When Y3Ga (P4/mmm) is calculated with r2SCAN, the atomic volume is 28.4 A^3/atom. We ran HSE12 on Ag2CuSbTe4 (Cmmm) and found that its atomic volume is 25.0 A^3/atom. When Ge3Si (P-3m1) is calculated with PBEsol+SOC, the atomic volume is 22.2 A^3/atom. We ran r2SCAN+rVV10 on Br6Pb2Sn (R-3m) and found that its atomic volume is 34.7 A^3/atom. We ran r2SCAN+D3(BJ) on AsGe2Ti3Zr3 (P-62m) (-1% (0001) biaxial strain) and found that its atomic volume is 17.5 A^3/atom. We ran r2SCAN on RhSn (P6_3/mmc) and found that its atomic volume is 19.0 A^3/atom. In the lab, RhSn (P213) shows a volume of 16.92 Å³/atom (diffraction). We ran HSE06+D3 on BiCl6Tl (P312) and found that its atomic volume is 31.2 A^3/atom. We ran r2SCAN on CaLaRu2Sn2 (P4mm) (+4.5% (001) biaxial strain) and found that its atomic volume is 26.1 A^3/atom. We ran LDA+SOC on CdClFrI2 (P4/mmm) and found that its atomic volume is 35.1 A^3/atom. When MgHfN2 (R-3m) (at 2.5 GPa) is calculated with PBEsol, the atomic volume is 10.9 A^3/atom. We ran r2SCAN on MoN6W2 (C222) (P = 1.5 GPa) and found that its atomic volume is 20.4 A^3/atom. When Al2BN3 (Cc) is calculated with PET-MAD-S 1.6 (machine-learned potential), the atomic volume is 8.7 A^3/atom. We ran PBEsol on HfN2Zn (I4_1/amd) and found that its atomic volume is 11.2 A^3/atom. When InRh2Zn (P4/mmm) is calculated with HSE12s, the atomic volume is 14.7 A^3/atom. We ran r2SCAN on AuGa2Zr (P4/mmm) (P = 1.5 GPa) and found that its atomic volume is 17.3 A^3/atom. We ran r2SCAN+D3(BJ) on CsKScBiSe4 (P2/m) and found that its atomic volume is 29.6 A^3/atom. We ran TPSS on cubic perovskite BaMoO3 (+1.2% (001) biaxial strain) and found that its atomic volume is 13.5 A^3/atom. When Bi4O7 (P-1) (-3% (100) biaxial strain) is calculated with r2SCAN, the atomic volume is 15.0 A^3/atom. In the lab, unstrained Bi4O7 (P-1) shows a volume of 15.47 Å³/atom (diffraction). We ran PBEsol on ordered Ta0.2Nb0.8 (I4/m) and found that its atomic volume is 17.5 A^3/atom. We ran r2SCAN+SOC on IrNbTi2 (P4_2/mmc) and found that its atomic volume is 16.1 A^3/atom. When cobalt disilicide (I4/mcm) is calculated with HSE06, the atomic volume is 11.7 A^3/atom. As measured, CoSi2 (Fm-3m) has a volume of 12.87 Å³/atom (diffraction). When D022 zirconium trialuminide is calculated with HSE06, the atomic volume is 17.5 A^3/atom. When Al2NP (P3m1) is calculated with r2SCAN+D3(BJ), the atomic volume is 14.8 A^3/atom. We ran PET-OMat-S (machine-learned potential) on CaMgPb (P4/nmm) (at 2 GPa) and found that its atomic volume is 27.4 A^3/atom. When tantalum monoarsenide (P-62m) is calculated with optB86b-vdW, the atomic volume is 20.0 A^3/atom. We ran revTPSS on ordered Sr0.5Ca0.5O (I4_1/amd) and found that its atomic volume is 15.7 A^3/atom. When Hg2Mg3S6Zn (P3m1) is calculated with HSE06, the atomic volume is 23.3 A^3/atom. We ran r2SCAN on B2SrTe4 (Cccm) and found that its atomic volume is 28.9 A^3/atom. We ran HSE06 on GaYZn (P6_3mc) (P = 4 GPa) and found that its atomic volume is 19.3 A^3/atom. When zirconium disulphide (P6_3mc) is calculated with HSE06+D3, the atomic volume is 23.4 A^3/atom. We ran PBEsol on Ca2N2S (C2/c) and found that its atomic volume is 16.8 A^3/atom. When Al2AsBP2 (P3m1) (-0.5% (0001) biaxial strain) is calculated with r2SCAN, the atomic volume is 18.2 A^3/atom.